Calculated properties

[rigid-ion Morse (force field)] pyrite-type GeO₂: volume = 8.9 Å³ per atom [experiment: GeO2 (P42/mnm): volume = 9.23 Å³/atom (diffraction)]